DFT results

HSE gives cubic lead mercury sulfide PbHg₃S₄ (P4̄3m) a c44 of 7.46 GPa, a polycrystalline Poisson's ratio ν (Hill average) of 0.431, a longitudinal wave velocity of the polycrystalline aggregate of 2.999 km/s, a polycrystalline shear wave velocity of 1.042 km/s and a Θ_D (elastic) of 115.9 K.
evGW0@r2SCAN gives cyclododecasulfur (S) (-1.5% (001) biaxial strain) a calculated energy gap of 3.7 eV. Experiment gives unstrained S (Fddd) a band gap of 2.65 eV (direct).
GGA-PBEsol predicts that Fe2Co3Al (C2/m) has an electronic DOS in a window of about ±0.2 eV centered on the Fermi energy of 0.768 states/eV per atom, a spin polarization around the Fermi energy of -45.31 % and a maximum site-projected spin moment of 2.494 μ_B.
PBEsol+DMFT predicts that trigonal hafnium titanium bromide HfTiBr₆ (P3̄1m) (+4.5% (112̄0) biaxial strain) has a highest long-lived on-site d-electron moment in the paramagnetic (PM) phase of 1.791 μ_B and a maximum instantaneous local moment of a d shell of 2.033 μ_B.
v2-sregTM gives AlB2 (P6/mmm) (+1% uniaxial strain along [11-20]) an electronic DOS in a window of about ±0.2 eV centered on the Fermi energy of 0.123 states/eV per atom.
r²SCAN predicts that hexagonal ruthenium boride Ru₂B₃ (P6₃/mmc) (under an applied pressure of 15 GPa) has an electronic DOS in a window of about ±0.2 eV centered on the Fermi energy of 0.178 states/eV per atom.
DFT-LDA gives trigonal GaAlPSb (P3m1) an E_form of -0.2 eV atom⁻¹.
WC predicts that trigonal gallium aluminum phosphide GaAl₂P₃ (P3m1) has a CBM effective mass of 0.33 mₑ.
GAM predicts that rhombohedral In₇NAs₆ (R3m) has a calculated energy gap of 0.0 eV.
r²SCAN predicts that tetragonal manganese nitride Mn₃N₂ (I4/mmm) has a net spin moment of 1.7 Bohr magnetons per atom.
HSE predicts that orthorhombic intermetallic Co₃NiAl₆ (Amm2) (constrained to the Ru₃NiAl₆ lattice) has a calculated energy gap of 0.0 eV.
r2SCAN+D4 gives orthorhombic CH₂ClI (Pna2₁) a direction-averaged hole mass m_h (harmonic mean) of 2.711 mₑ.
GGA-PBEsol predicts that orthorhombic intermetallic MnFe₁₄Al (Cmmm) (+1.5% strain along the [001] axis, no transverse cell relaxation) has a net spin moment of 1.9 Bohr magnetons per atom.
r²SCAN predicts that orthorhombic nickel boride Ni₂B (Immm) (under an applied pressure of 4 GPa) has an atomic volume of 9 A^3/atom. Experimentally, Ni2B (I4/mcm) at ambient pressure has a volume of 8.82 Å³/atom (diffraction).
GGA-PBEsol predicts that cubic intermetallic Mn₄CoRh₇Al₄ (P4̄3m) has an electronic DOS in a window of about ±0.4 eV centered on the Fermi energy of 0.565 states/eV per atom, a spin polarization around the Fermi energy of 77.15 % and a maximum site-projected spin moment of 3.258 μ_B.
GLLB-SC predicts that triclinic vanadium oxide V₂O₅ (P1̄) has a direction-averaged hole mass m_h (harmonic mean) of 3.322 mₑ.
GGA-PBEsol predicts that tetragonal tin zirconium oxide SnZrO₃ (P4mm) (+0.5% uniaxial deformation along [110]) has a direction-averaged hole mass m_h (harmonic mean) of 0.501 mₑ.
DFT-LDA predicts that tetragonal CsHBr₂ (I4/mcm) has a calculated minimum direct energy gap of 4.436 eV.
PET-MAD-S 1.6 (machine-learned potential) gives Ga2AlPSe3 (Cm) an E_form of -0.7 eV atom⁻¹.
HSE predicts that CaRhSe3 (Cmcm) (+2% biaxial strain in the (001) plane) has a calculated energy gap of 0.0 eV.
HSE predicts that FeCo3Ge (Cmcm) (remark: doubtful: it includes the strain energy of another functional's geometry) has an E_form of -0.3 eV atom⁻¹.
SevenNet-0 (machine-learned potential) gives hexagonal Hf₂CBi (P6₃/mmc) (remark: without LO-TO splitting) a highest Γ-point phonon frequency of 443 cm-1.
vdW-DF2 predicts that triclinic C₂₀H₁₄N₄ (P1̄) (under an applied pressure of 1.5 GPa) (remark: doubtful) has a CBM effective mass of 2.08 mₑ.
r²SCAN gives monoclinic AgZrPO₅ (C2/c) a CBM effective mass of 0.55 mₑ.
r²SCAN predicts that VRu (Imma) has a length of lattice vector a of 2.961 Å, a unit cell dimension b of 4.204 Å, a c of 8.582 Å, a calculated density of 9.451 g cm⁻³ and a mean distance to the closest neighbouring atom of 2.541 Å.
HSE predicts that BaTiS4 (C2/c) (-2% biaxial strain in the (100) plane) has a calculated minimum direct energy gap of 2.485 eV.
r2SCAN+D3(BJ) predicts that triclinic C₁₇H₁₀N₅O₈Se₄ (P1̄) has a bulk elastic modulus of 15 GPa.
DFT-LDA gives tetragonal cesium iron antimonide CsFeSb (P4/nmm) an electronic DOS in a window of about ±0.2 eV centered on the Fermi energy of 1.311 states/eV per atom and a maximum site-projected spin moment of 1.893 μ_B.
GGA-PBEsol predicts that rhombohedral magnesium beryllium zinc sulfide MgBe₂Zn₂S₅ (R3m) has a calculated minimum direct energy gap of 2.756 eV.
GGA-PBEsol predicts that rhombohedral cobalt rhodium chloride CoRhCl₆ (R3̄) (under an applied pressure of 12 GPa) has a maximum site-projected spin moment of 0.000 μ_B.
r²SCAN predicts that orthorhombic Hf₂NbGeO₈ (Cmmm) has a calculated density of 7.771 g cm⁻³, a mean distance to the closest neighbouring atom of 1.981 Å, a length of lattice vector a of 6.650 Å, a unit cell dimension b of 6.656 Å, a c of 6.282 Å and an average distance from the Nb site to its 6 nearest neighbors of 2.034 Å.
DFT-LDA gives wurtzite MnTe (+1% (101̄0) biaxial strain) (remark: not the ground state) an electronic DOS in a window of about ±0.2 eV centered on the Fermi energy of 0.761 states/eV per atom, a Fermi velocity averaged over the Fermi surface of 1.348 10⁵ m/s, a spin polarization around the Fermi energy of -71.76 % and a maximum site-projected spin moment of 4.184 μ_B. In the lab, unstrained MnTe (NiAs type, P63/mmc) shows an ordered moment of 5 μB (for Mn).